Simulation summary

formula	space group	system	observed	functional	result
CsSe3	#2	-	-	DFT-PBEsol	hole mass (harmonic mean over directions) 1.726 m_e
ZrVN2	P3m1	-1% biaxial strain in the (0001) plane	-	DFT-PBEsol	volume 10.0 Å³ per atom
C26H26Br2N2S3	#2	-	-	PBEsol+D3(BJ)	theoretical band gap 0.99 eV
Sr2MgO2I2	C2/m	-1% biaxial strain in the (001) plane	-	DFT-HSE06	lattice constant a 12.01 Å; lattice constant b 4.103 Å; lattice constant c 8.349 Å; density 4.593 g/cm³; mean distance to the nearest neighbour 2.419 Å; shortest distance from Mg to its first shell of neighbours 1.891 Å
CsSn2Br5	I4/mcm	-3% uniaxial strain along [110]	unstrained CsSn2Br5 (I4/mcm): band gap = 3.3 eV (powder, diffuse reflectance)	DFT-r2SCAN	theoretical band gap 2.69 eV
NaLiScSbS4	P2/m	-	-	revPBE0	theoretical band gap 2.82 eV
Mn4Co5	#139	-	-	DFT-PBEsol	elastic constant C13 109.1 GPa; elastic constant C33 206.2 GPa; elastic constant C44 139.0 GPa; largest spin moment on one atom 2.301 μB; Poisson's ratio (Hill average) 0.232; longitudinal speed of sound in a polycrystal 5.608 km/s
Pd7Al	#139	(001) plane strained biaxially by -1.6%	-	GFN1-xTB (tight binding)	volume 15.3 Å³ per atom